Computed values

WMoN2 [P-3m1] by r2SCAN -> ΔH<sub>f</sub> -0.38 eV/atom
orthorhombic CGe<sub>4</sub>Si<sub>2</sub>Sn<sub>3</sub> [Imm2] by PET-OMat-S (machine-learned potential) -> bulk modulus B<sub>0</sub> 62 GPa
magnesium monoxide (MgO), point defect Sb<sub>Mg</sub>, 1-in-16 replacement by LDA (VWN) -> total spin moment m<sub>s</sub> of the cell 0.930 μB, maximum local spin moment 0.203 μB
AsCd<sub>2</sub>O<sub>6</sub>P, nanosheet by HSE06 (remark: doubtful) -> electron affinity 5.55 eV
rhombohedral ordered In<sub>0.75</sub>Ga<sub>0.25</sub>N [R3m] by PBEsol -> calculated electronic gap between occupied and empty levels 0.000 eV
CaCu5-type Cu<sub>5</sub>La [P6/mmm], point defect Va<sub>Cu</sub><sup>0</sup> (6-fold site), lanthanum-rich, 36 atoms/cell by PET-OMAD-S (machine-learned potential) -> energy of formation 0.55 eV
CuAlTe2 [I-42d], (110) surface, 10.8 Å film by r2SCAN -> electron affinity 4.06 eV
rhombohedral ordered GaAs<sub>0.75</sub>Sb<sub>0.25</sub> [R3m], point defect Va<sub>As</sub><sup>0</sup> (site 2 of 3), 32-atom supercell, referenced to the pure elements by PBE+D3(BJ) (remark: doubtful: it includes the strain energy of another functional's geometry) -> energy of formation 2.89 eV
cubic BaSnO3 [Pm-3m] by PBE -> volume per atom 14.7 Å³/atom [lab value: volume 13.87 Å³/atom (diffraction)]
Ba2N [R-3m] by PBEsol -> volume per atom 32.2 Å³/atom [lab value: volume 35.03 Å³/atom (293 K, diffraction)]
HfMnGe [P-62m], (10-10) surface, 5.7 Å film by r2SCAN -> electronic DOS in a window of about ±0.2 eV centered on the Fermi energy 0.713 states/eV per atom, spin polarization near the Fermi level 18.76 %, maximum local spin moment 3.404 μB
Sn2GeZnO4 [Pm] by rVV10 -> volume per atom 17.5 Å³/atom
monoclinic Ge<sub>4</sub>MoV [P2<sub>1</sub>/m], (100)-oriented surface, d<sub>slab</sub> = 12.6 Å by PET-MAD-S 1.6 (machine-learned potential) -> E<sub>surf</sub> 1.78 J/m^2
trigonal MgO<sub>3</sub>Zn<sub>2</sub> [P3m1], point defect Va<sub>Zn</sub><sup>0</sup> (site 4 of 4), supercell size: 36 atoms by r2SCAN -> mean radial displacement of the defect's first coordination shell (positive outward) 0.235 Å, largest displacement magnitude among host-lattice atoms 0.245 Å
gamma-Ge3N4 [Fd-3m], In substituting for Ge (4-fold site), 1 in 12 by PBE+rVV10L (remark: doubtful: the moment doesn't fit the electron count, so bands are partly filled on this k-mesh) -> total spin moment m<sub>s</sub> of the cell 0.824 μB, maximum local spin moment 0.084 μB
iridium (Ir), (110)-oriented surface, d<sub>slab</sub> = 16.3 Å by PBEsol -> electronic DOS in a window of about ±0.2 eV centered on the Fermi energy 1.140 states/eV per atom
trigonal Ge<sub>2</sub>Si [P3m1], (11-20)-oriented surface, 5.9 Å thick hydrogen-passivated film by r2SCAN -> calculated E<sub>g</sub> (direct) 1.764 eV
trigonal In<sub>3</sub>P<sub>2</sub>Sb [P3m1] by PET-OMAD-S (machine-learned potential) -> elastic tensor component C<sub>44</sub> 22.77 GPa, Poisson's ratio (Voigt–Reuss–Hill average) 0.303, Vickers hardness predicted by an empirical model 3.662 GPa, aggregate compressional wave velocity V<sub>P</sub> 4.074 km s⁻¹, shear sound speed (polycrystalline) 2.164 km s⁻¹, θ<sub>D</sub> from the mean sound velocity 236.4 K
rhombohedral ordered PbS<sub>0.5</sub>Se<sub>0.5</sub> [R-3m], (11-20)-oriented surface, d<sub>slab</sub> = 4.3 Å by HSE03 -> ionization energy 5.21 eV
NbSSe [P-3m1], sheet, 2 layers by PBE+D3(BJ) -> mean nearest-neighbour distance 2.507 Å, height difference Δz between the highest and lowest atoms 9.253 Å, mean spacing of neighbouring layers 5.934 Å
rhombohedral AlAuTe<sub>2</sub> [R3m], (11-20)-oriented surface, d<sub>slab</sub> = 4.5 Å by PBEsol (remark: doubtful) -> mean nearest-neighbour distance 2.603 Å, minimum interatomic distance 2.593 Å
orthorhombic BeCd<sub>2</sub>HgSe<sub>4</sub> [Pmm2], point defect P<sub>Se</sub> (next to 2 Be and 2 Cd), 1-in-16 replacement by PBEsol -> length of lattice vector a 4.054 Å, lattice parameter b 8.216 Å, cell parameter along the c axis 5.950 Å, average distance from the dopant site to its 4 nearest neighbors 2.338 Å, relative change in volume per atom -1.127 %
trigonal MoN<sub>2</sub>Ti [P3m1], point defect Sb<sub>Mo</sub> (site 1 of 2), 1-in-8 replacement by PBEsol -> electronic DOS in a window of about ±0.4 eV centered on the Fermi energy 0.475 states/eV per atom
tetragonal LuNi<sub>4</sub>P<sub>2</sub> [P4<sub>2</sub>/mnm], (001)-oriented surface, d<sub>slab</sub> = 3.5 Å by PBEsol -> mean nearest-neighbour distance 2.241 Å, distance between the top and bottom atomic planes of the slab 2.021 Å, minimum interatomic distance 2.159 Å